SrHfO3 (space group R-3), -1% biaxial strain in the (0001) plane by AM05 => theoretical band gap Eg 4.78 eV; vs measured: unstrained SrHfO3 (cubic perovskite, Pm-3m): band gap 6.1 eV
Si (space group Ia-3), -3% biaxial strain in the (001) plane by GGA-PBEsol (remark: without LO-TO splitting) => highest-frequency Γ mode without LO–TO splitting 496 cm^-1; vs measured: unstrained Si (diamond cubic, Fd-3m): highest zone-centre phonon 520 cm⁻¹ (single crystal, micro-Raman)
tetragonal CaZr2Pt3 intermetallic (space group P4/mmm, no. 123) by r²SCAN => E_form -1.05 eV atom⁻¹
tetragonal Mg4PdCu intermetallic (space group I422, no. 97) by PET-OMat-S (machine-learned potential) => frequency of the lowest Γ-point optical mode (negative values denote imaginary frequencies) 118.7 cm^-1
Mo4Al3 (space group I4/mmm) by HSE => theoretical band gap Eg 0.00 eV
rhombohedral cadmium zinc oxide (CdZn6O7) (space group R3m, no. 160) by DD-r2SCANH => theoretical band gap Eg 2.12 eV
zinc-blende LiF (space group F-43m) by PBEsol+SOC => volume 10.0 Å³ per atom; vs measured: LiF (Fm-3m): volume 8.17 Å³/atom (diffraction)
trigonal vanadium tantalum hafnium carbide (VTa4HfC6) (space group P-3m1, no. 164) by PET-OMAD-S (machine-learned potential) => Voigt–Reuss–Hill shear modulus 170.8 GPa, E_Hill 428.0 GPa, single-crystal elastic constant C11 508.8 GPa, single-crystal elastic constant C12 159.8 GPa, single-crystal elastic constant C13 201.6 GPa, single-crystal elastic constant C33 459.0 GPa
NaCuC2 (space group P4/mmm) by SG4 (remark: doubtful) => average electronic part of the relative permittivity 4.743, isotropically averaged refractive index n(λ → ∞) 2.178
cubic TiIr2Al intermetallic (space group Fm-3m, no. 225) by r²SCAN => volume 14.3 Å³ per atom
monoclinic Sr6SSe3Te2 (space group C2/m, no. 12) by r²SCAN => εs 11.3
tetragonal NbPt3 intermetallic (space group P4/mmm, no. 123) by GGA-PBEsol => density 18.25 g/cm3, mean nearest-neighbour (NN) spacing 2.770 Å, lattice parameter a 2.774 Å, unit-cell parameter c 8.020 Å, Nb-site bond length averaged over the 12 nearest neighbours 2.771 Å